{"formula": "CrS2", "sg": "P63/mmc, no. 194", "case": "spin polarisation off", "xc": "HSE06+D3", "calculated band gap [eV]": 1.16}
{"formula": "Ag2MgSiTe4", "sg": "Pmn21, no. 31", "xc": "r2SCAN", "shear modulus [GPa]": 14, "Young's modulus [GPa]": 38}
{"formula": "CuCdAuSiTe4", "sg": "I-4", "case": "temperature: 300", "xc": "r²SCAN+rVV10", "lattice thermal conductivity in its best direction at 300 K by the Boltzmann equation in r2SCAN [W/(m K)]": 0.76, "mean lattice thermal conductivity with one isotope of each element at 300 K by the Boltzmann equation in r2SCAN [W/(m K)]": 0.73, "share of the heat-carrying phonons' scattering that is by four-phonon collisions at 300 K by the Boltzmann equation in r2SCAN [%]": 27.8, "free path beyond which half of the heat is carried at 300 K by the Boltzmann equation in r2SCAN [nm]": 20.3, "lattice thermal conductivity along a at 300 K by the Boltzmann equation in r2SCAN [W/(m K)]": 0.76, "lattice thermal conductivity along b at 300 K by the Boltzmann equation in r2SCAN [W/(m K)]": 0.76}
{"formula": "ThBeB3", "sg": "P4/mbm, no. 127", "xc": "phonons alone in r²SCAN, at 300 K", "mean free path of electrons at 300 K in r2SCAN [nm]": 17.1}
{"formula": "Sm9Ga4", "sg": "I4/m, no. 87", "xc": "r2SCAN", "bulk modulus [GPa]": 51}
{"formula": "Rb9In4As7", "sg": "P-1, no. 2", "xc": "r²SCAN+rVV10", "shear modulus [GPa]": 9, "Young's modulus [GPa]": 24}
{"formula": "TaWN2", "sg": "P-6m2", "xc": "r2SCAN", "density [g/cm³]": 15.58, "energy above competing phases [meV/atom]": 209, "cohesive energy [eV/atom]": 7.10, "states at Fermi level [per eV per atom]": 0.41}
{"formula": "cation-ordered orthorhombic ZnTiN2", "xc": "r2SCAN", "volume [Å³/atom]": 12.0}
{"formula": "BP", "sg": "P63mc", "xc": "r²SCAN+rVV10", "density [g/cm³]": 2.99, "energy above competing phases [meV/atom]": -303, "cohesive energy [eV/atom]": 5.42, "experiment": "BP (cubic, F-43m): density = 2.97 g/cm³; BP (zincblende, F-43m): cohesive energy = 5.2 eV per atom"}
{"formula": "Be2Si2C3", "sg": "I-4m2, no. 119", "xc": "r2SCAN", "formation energy [eV/atom]": -0.12}
{"formula": "Si6Sb3As", "sg": "R3m", "case": "(01-18) surface", "xc": "r²SCAN+rVV10", "remark": "may be polar", "surface energy [J/m2]": 0.86}
{"formula": "RbSn3Sb3", "sg": "Cmc21, no. 36", "xc": "phonons at Γ and the response to a field (r²SCAN)", "static permittivity, as AMSET was given it": 14.8, "polar phonon's effective energy [meV]": 9}
{"formula": "La2MoO6", "sg": "I41/acd, no. 142", "xc": "HSE06", "calculated band gap [eV]": 4.00, "experiment": "optical gap = 3.65 eV (at an unstated temperature, by reflection spectroscopy, on a powder)"}
{"formula": "Mg6MnS8", "sg": "Fm-3m, no. 225", "xc": "r2SCAN", "shear modulus [GPa]": 48, "Young's modulus [GPa]": 117}
{"formula": "Ba2AuP", "sg": "Fm-3m, no. 225", "case": "temperature: 300, mass of: Ba, mass: 226.0", "xc": "Boltzmann equation in r²SCAN+rVV10, with Ba's mass set to 226", "share of the lattice thermal conductivity that is tunnelling between modes at 300 K by the Boltzmann equation in r2SCAN, with one element's mass changed [%]": 6.69, "share of the heat-carrying phonons' scattering that is by four-phonon collisions at 300 K by the Boltzmann equation in r2SCAN, with one element's mass changed [%]": 24.0, "free path beyond which half of the heat is carried at 300 K by the Boltzmann equation in r2SCAN, with one element's mass changed [nm]": 7.9, "lattice thermal conductivity along a at 300 K by the Boltzmann equation in r2SCAN, with one element's mass changed [W/(m K)]": 1.20, "lattice thermal conductivity along b at 300 K by the Boltzmann equation in r2SCAN, with one element's mass changed [W/(m K)]": 1.20, "lattice thermal conductivity along c at 300 K by the Boltzmann equation in r2SCAN, with one element's mass changed [W/(m K)]": 1.20}
{"formula": "RuBeP", "sg": "Pnma", "case": "(210) surface", "xc": "PBEsol", "surface energy [J/m2]": 0.50}
{"formula": "orthopyroxene ZnSiO3", "xc": "r2SCAN", "formation energy [eV/atom]": -2.46, "experiment": "formation enthalpy = -1232 kJ/mol, or -2.554 eV/atom (orthorhombic)"}
{"formula": "CuTaS2", "sg": "R3m, no. 160", "xc": "r2SCAN", "volume [Å³/atom]": 16.2}
{"formula": "Mg2MoO4 (100)", "sg": "Fd-3m, no. 227", "xc": "r2SCAN", "surface energy [J/m2]": 1.16}
{"formula": "Zr2OsPtSb2", "sg": "I-42d", "case": "(101) surface", "xc": "r2SCAN", "remark": "may be polar", "surface energy [J/m2]": 1.83}
{"formula": "NdTiNbO6", "sg": "P21/c", "xc": "r²SCANh", "electronic permittivity": 4.67, "lowest optical vibration at Γ [cm⁻¹]": 69, "highest vibration at Γ, with the longitudinal shift [cm⁻¹]": 880}
{"formula": "L12 LaSn3", "xc": "isotropic Eliashberg theory in r²SCAN", "superconducting temperature by isotropic Eliashberg theory [K]": 6.4, "experiment": "superconducting temperature = 6.4 K (roughly)"}
{"formula": "MgAl2HfN4", "sg": "Pc", "xc": "r2SCAN", "hydrostatic piezoelectric coefficient [pC/N]": 4.2, "largest piezoelectric shear coefficient [pC/N]": 18.3, "largest coupling of a shear thickness vibration [%]": 18.6}
{"formula": "CaCu2SnGeTe4 (0001)", "sg": "R3m, no. 160", "xc": "r²SCAN+rVV10", "surface energy [J/m2]": 0.36}